Ge2P2Te5 (space group P-3m1) | r2SCAN+rVV10+SOC | atomic volume 26.2 Å³/atom
Ir5Ni (space group P4/mmm), (110) biaxial strain, ε = -1% | HSE12 | average DOS within approximately ±0.2 eV of the Fermi level 0.579 states/eV per atom | E_strained − E_unstrained 5.797 meV/atom | mean biaxial stress (tension positive) -7.166 GPa
Pt3Sn2Sr (space group P6/mmm) | optB88-vdW | average DOS within approximately ±0.2 eV of the Fermi level 0.706 states/eV per atom
Ta (space group Im-3m), under biaxial strain of -1.5% in the (111) plane, other dimensions fixed | MS-B86bl | ρλ perpendicular to the c-axis 4.020 10⁻¹⁶ Ω m² | ρλ along the c-axis 3.969 10⁻¹⁶ Ω m² | E_strained − E_unstrained 11.47 meV/atom | mean biaxial stress (tension positive) -7.054 GPa
CuMoPtW (space group Pmmm) | LDA (remark: without LO-TO splitting) | highest-frequency Γ mode without LO–TO splitting 226 cm⁻¹
h-BN, at a pressure of 4 GPa | r2SCAN+rVV10 | computed minimum vertical band gap 5.007 eV; vs observed: BN (hexagonal (layered), P63/mmc): smallest direct gap = 6.42 eV (film, 300 K, photocurrent excitation spectroscopy)
S3Se2TeZn6 (space group P3m1) | PBEsol (remark: doubtful: the gap is so narrow that the bands may be inverted) | hole effective mass (harmonic mean over directions) 0.267 m_0
N6Zn (space group C2), (001) biaxial strain, ε = -2.4% | r²SCAN | computed minimum vertical band gap 3.774 eV
KLi2RbTe4Zr (space group P2) | r²SCAN | mean electronic dielectric constant ε_∞ 4.486 | direction-averaged n(0) 2.118
wurtzite MgSe, (10-10) biaxial strain, ε = +1.2% | HSE06 | computed electronic band gap 3.60 eV; vs observed: unstrained MgSe (zincblende, F-43m): band gap = 4.0 eV
GeO8Si2Sn (space group C2/m) | r²SCAN | S-wave velocity of the polycrystalline material 5.335 km/s | elastic Debye temperature θ_D 842.0 K
α-Ti (space group P63/mmc), under biaxial strain of +2.4% in the (10-10) plane, other dimensions fixed | TM | average DOS within approximately ±0.2 eV of the Fermi level 1.111 states/eV per atom | mean Fermi speed 2.717 10⁵ m/s | E_strained − E_unstrained 13.30 meV/atom | mean biaxial stress (tension positive) 6.008 GPa